Within DFT-LDA, galena (lead monosulfide) (space group Fm-3m) (initial structure: R3m) (remark: doubtful: the gap is so narrow that the bands may be crossed or inverted) is found to have a theoretical energy gap of 0.1 eV. As measured, it has a band gap of 0.41 eV (cubic, 298 K). Ba2 O6 Ti1 Zr1 (space group P4/mmm) was studied in SevenNet-0 (machine-learned potential), where its lowest q = 0 optical phonon frequency ν_opt (minus sign if imaginary) equals -306.5 1/cm. A nanosheet of S1 Se1 Ti1 was studied in DFT (PBEsol) (remark: doubtful), where its ionisation energy equals 6.2 eV. Ga1 In1 N2 (space group R3m) ((0001) in-plane biaxial strain of +0.75%) was studied in revPBE+D3, where its average volume per atom equals 14 Å³ per atom. Li1 Mn1 (space group Pm-3m) (with the lattice vectors of MnV) was studied in DFT-LDA, where its electronic density of states near the Fermi level (within about 0.2 eV) equals 0.995 states/eV per atom, its mean Fermi speed equals 2.946 10⁵ m/s, its spin polarization around the Fermi energy equals -42.96 % and its largest atomic spin magnetic moment equals 2.869 Bohr magnetons. O4 Si1 Sn1 (space group Cmmm) was studied in LAK, where its E_form equals -2.3 eV/atom. Within LDA (VWN), Mo1 N2 Nb1 (space group P4/mmm) (with the lattice vectors of ZrNbN2) is found to have an electronic density of states near the Fermi level (within about 0.2 eV) of 0.689 states/eV per atom, a mean Fermi speed of 5.157 10⁵ m/s and a largest atomic spin magnetic moment of 0.000 Bohr magnetons. Within DFT (PBEsol), Br1 Cl1 H2 Sr2 (space group P4mm) (under 4 GPa pressure) (remark: without LO-TO splitting) is found to have a top zone-centre optical mode of 999 1/cm. Ge1 Sc2 Se2 Te2 (space group Imm2) ((001) in-plane biaxial strain of -2%) was studied in DFT-LDA, where its ε⊥ (normal to the (001) plane) equals 0.457 %. Within DFT (PBEsol), As1 Ni1 O6 V1 (space group Cc) is found to have a theoretical energy gap of 0.9 eV. Within DFT (PBE), a sheet of MoWTe4 (+0.75% biaxial strain in its plane) is found to have an ionisation energy of 4.7 eV. Within r2SCAN meta-GGA, tin(IV) oxide (space group P63mc) (+4.5% (0001) biaxial strain, out-of-plane dimension fixed) is found to have a theoretical energy gap of 1.4 eV. Experimentally, unstrained SnO2 (phase not stated) has a band gap of 3.6 eV (bulk, approximate). O8 Si3 Ti1 (space group C2/m) (with the lattice vectors of GeSi3O8) was studied in r2SCAN meta-GGA (remark: doubtful), where its me* equals 2.36 m_e. Fe3Au3O8 (space group R32) (-1% biaxial strain in the (0001) plane) was studied in DFT (PBE), where its magnetic moment equals 0.6 μ_B/atom. epsilon-cobalt monosilicide ((001) in-plane biaxial strain of +0.5%) was studied in PET-OMat-S (machine-learned potential) (remark: without LO-TO splitting), where its top zone-centre optical mode equals 424 1/cm. In the lab, unstrained CoSi (B20 cubic, P213) shows a highest zone-centre phonon of 423.4 cm⁻¹ (single crystal, 40 K, inelastic neutron scattering). Al2 O6 Sr1 Ti1 (space group P4/mmm) was studied in DFT-LDA, where its harmonic average of the effective mass of holes over crystal directions equals 0.620 m_e. Fe4Co2PtNi (space group Amm2) (-1.2% uniaxial strain along [100]) was studied in DFT (PBE), where its electronic density of states near the Fermi level (within about 0.2 eV) equals 0.769 states/eV per atom, its spin polarization around the Fermi energy equals -60.12 % and its largest atomic spin magnetic moment equals 2.786 Bohr magnetons. As1 B1 In1 Sb1 (space group P3m1) was studied in WC, where its electronic density of states near the Fermi level (within about 0.2 eV) equals 0.070 states/eV per atom. K2 O4 Pb1 Ti1 (space group I-4m2) was studied in DFT (PBE), where its average volume per atom equals 16 Å³ per atom. C6 Hf5 Nb1 (space group C2/m) was studied in r2SCAN meta-GGA, where its electronic density of states near the Fermi level (within about 0.4 eV) equals 0.164 states/eV per atom. Al2 As3 Ga1 (space group I-4m2) (uniaxial [001] strain of +2%, laterally clamped) was studied in DFT (PBEsol), where its nearest-neighbor distance averaged over all atoms equals 2.473 Å, its min. Al–1NN distance equals 2.473 Å and its longest Al–X distance (X = first-shell neighbor) equals 2.476 Å. Within rVV10, a sheet of Mo4STe7 (remark: doubtful) is found to have a work function of 4.6 eV. Within PBE+D3(BJ), LiHgB2C2 (space group P-3m1) (at 2 GPa) is found to have an a-axis lattice constant of 2.747 Å, a unit cell dimension c of 9.181 Å, a calculated density of 7.006 g cm⁻³, a nearest-neighbor distance averaged over all atoms of 1.900 Å, a min. Hg–1NN distance of 2.747 Å and a longest Hg–X distance (X = first-shell neighbor) of 2.747 Å. Hf1 N3 Ti1 Zr1 (space group P3m1) was studied in SevenNet-l3i5 (machine-learned potential), where its shear modulus (VRH average) equals 123.8 GPa, its Young's modulus E in the Hill approximation equals 319.8 GPa, its C11 equals 399.3 GPa, its C12 equals 167.4 GPa, its C13 equals 189.8 GPa and its C33 equals 407.1 GPa.